DFT results

| formula | symmetry | case | method | remark | result | expt. |
|---|---|---|---|---|---|---|
| CaMgSe₂ | R3̄m, no. 166 | - | vdW-DF-C09 | - | lowest optical phonon at the zone centre (negative if imaginary) 120.8 cm⁻¹ | - |
| PbCdSn₂Se₄ | C2/m, no. 12 | - | vdW-DF3-opt2 | doubtful: the gap is so narrow that the bands may be inverted | hole mass (harmonic mean over directions) 0.186 m_e | - |
| silver(II) sulfate (AgSO₄) | P1̄, no. 2 | - | WC | - | density of states within about 0.4 eV of the Fermi level 0.334 states/eV per atom | - |
| SnSbSe | Pmn2₁, no. 31 | - | PET-MAD-S 1.6 (machine-learned potential) | - | bulk modulus 39 GPa | - |
| Zn₂SiGeN₄ | Pc, no. 7 | - | PET-MAD-S 1.6 (machine-learned potential) | - | volume 10.8 Å³ per atom | - |
| ScGe₂TaO₈ | I4̄m2, no. 119 | - | PBEsol | - | long-wavelength refractive index (mean over directions) 2.181; birefringence (extraordinary less ordinary index) 0.134 | - |
| NaVI₃ | P6₃/mmc, no. 194 | - | PBEsol | not the ground state | lowest optical phonon at the zone centre (negative if imaginary) -74.94 cm⁻¹ | - |
| KBa2AsO5 | Immm | - | r2SCAN | - | density 5.362 g/cm³; mean distance to the nearest neighbour 2.160 Å; lattice constant a 3.978 Å; lattice constant b 6.278 Å; lattice constant c 11.62 Å; mean distance from the As site to its 6 nearest neighbours 1.893 Å | - |
| PbSiC₃ | R3̄m, no. 166 | - | SCAN | doubtful: it includes the strain energy of another functional's geometry | formation energy 1.01 eV per atom | - |
| MoPd₃ | R3̄m, no. 166 | - | OFR2 | - | volume 14.7 Å³ per atom | - |
| CsCuSe | Cmcm, no. 63 | +1.2% [100] uniaxial strain | PBEsol | - | lowest optical phonon at the zone centre (negative if imaginary) 21.57 cm⁻¹; mean electronic relative permittivity 4.576; long-wavelength refractive index (mean over directions) 2.139 | - |
| SnSi₃ | R3̄m, no. 166 | - | CHGNet 0.3.0 (machine-learned potential) | - | lowest optical phonon at the zone centre (negative if imaginary) 29.41 cm⁻¹ | - |
| Mg₃ZnS₃Se | P3m1, no. 156 | - | PBEsol | without LO-TO splitting | highest zone-center phonon 388 cm⁻¹ | - |
| Na₄OCl₂ | I4/mmm, no. 139 | - | PBEsol | - | volume 19.8 Å³ per atom | - |
| Zr₃S₂Se₄ | P3̄m1, no. 164 | under biaxial strain of +2% in the (0001) plane | HSE06+D3(BJ) | - | calculated smallest direct gap 1.323 eV; energy relative to the unstrained cell 8.635 meV/atom; mean in-plane stress, positive in tension 2.917 GPa | - |
| CdZn₃S₃Se | R3m, no. 160 | - | LDA | - | volume 20.8 Å³ per atom | - |
| TaRuP | F-43m | - | TASK | - | hole mass (harmonic mean over directions) 0.597 m_e | - |
| C14 Be2V | P63/mmc | - | PET-OMAD-S (machine-learned potential) | - | volume 9.5 Å³ per atom | - |
| CsLaTe₂ | R3m, no. 160 | -1.2% [112̄0] uniaxial strain | HSE06 | - | lattice constant c 27.13 Å; density 5.025 g/cm³; mean distance to the nearest neighbour 3.392 Å; shortest distance from Cs to its first shell of neighbours 3.825 Å; longest distance from Cs to its first shell of neighbours 3.905 Å; mean transverse strain 0.320 % | - |
| Ta₂NbTi₃C₃ | P3m1, no. 156 | fixed Ta₂NbMo₃C₃ cell | HSE06 | - | density of states within about 0.2 eV of the Fermi level 0.758 states/eV per atom | - |
| distrontium germanide (Sr₂Ge) | Fm3̄m, no. 225 | - | PET-OMat-S (machine-learned potential) | - | shear modulus (Hill average) 19.87 GPa; Young's modulus (Hill average) 47.93 GPa; elastic constant C11 67.34 GPa; elastic constant C12 7.05 GPa; elastic constant C44 14.94 GPa; Poisson's ratio (Hill average) 0.206 | - |
| SnGe₂SeTeS | Cm, no. 8 | - | HSE06 | doubtful: it relaxed to a cell whose proportions differ from the given one's by over 8% | volume 26.0 Å³ per atom | - |
| rock-salt CaO | Fm-3m | - | MS0 | - | volume 14.1 Å³ per atom | volume 13.92 Å³/atom (298 K, diffraction) |
| CsSrCO₃F | P6̄m2, no. 187 | - | r2SCAN | - | formation energy -2.61 eV per atom | - |